crystal, space group, method, volume per atom [Å^3/atom], experiment
LaFe₃Ge, P4/nmm, DFT-r2SCAN, 18, -
K₂NiFeCl₆, P2₁/c, r2SCAN+U+rVV10, 23, -
K₂Be₂GeSe, Imm2, r2SCAN+rVV10, 23, -
Y₃Al, Pm-3m, DFT-PBE, 27, -
WCl2F3, Cm, r2SCAN+U+rVV10, 20, -
TlTaS₃, Pnma, r2SCAN+rVV10, 23, volume = 22.97 Å³/atom (diffraction)
B2 NdZn, -, DFT-r2SCAN, 25, volume = 24.45 Å³/atom (diffraction)
CeNiIn2, Cmcm, DFT-r2SCAN, 22, -
SrNiPt₂Si₂, Cmmm, DFT-r2SCAN, 16, -
SbPO₄, P2₁/m, r2SCAN+U, 14, -
BaCaPt, Pnma, DFT-r2SCAN, 31, -
WNiP2, P63/mmc, r2SCAN+rVV10, 13, -
UO2(OH), Cm, r2SCAN+rVV10, 11, -
Cs₇Mn₂F₁₁, I4/mmm, r2SCAN+U, 22, -
tetragonal BiOI, P4/nmm, r2SCAN+rVV10, 25, "volume = 24.34 Å³/atom (295 K, diffraction)"
Tb₃MgRu₂, P4/mmm, DFT-r2SCAN, 23, -
Fr₂PdBr₄, P4/mmm, r2SCAN+rVV10, 43, -
Cr₃O₄(OH)₂, Cm, DFT-r2SCAN, 9, -
K2NiF4-type Ca₂SiO₄, -, DFT-r2SCAN, 11, Ca2SiO4 (P21/c): volume = 12.32 Å³/atom (diffraction)
LiNi₂Si₂, P4/nmm, DFT-r2SCAN, 13, -
KNa₂Bi, Fm-3m, r2SCAN+rVV10, 30, -
Gd₂Tl, P6₃/mmc, DFT-r2SCAN, 29, volume = 28.34 Å³/atom (diffraction)
Rb₃Ba₂BiI₄, P2/m, DFT-r2SCAN, 50, -
RbLi₃TiS₄, R3m, r2SCANh, 25, -
LiV4O5, I4/m, DFT-r2SCAN, 9, -
Be₂CrF₇, R-3, r2SCAN+U, 13, -
Hf₂Si₂PSe, P4/nmm, DFT-r2SCAN, 18, -
ZrV2H4, I41/a, DFT-PBE, 8, -
Ni₂BeH, I4mm, DFT-r2SCAN, 8, -
TaNbSe₄, P-6m2, r2SCAN+rVV10, 22, -
Li₃CoAl, P4mm, DFT-PBE, 16, -
BaCoIO₆, C2/m, r2SCAN+U, 14, -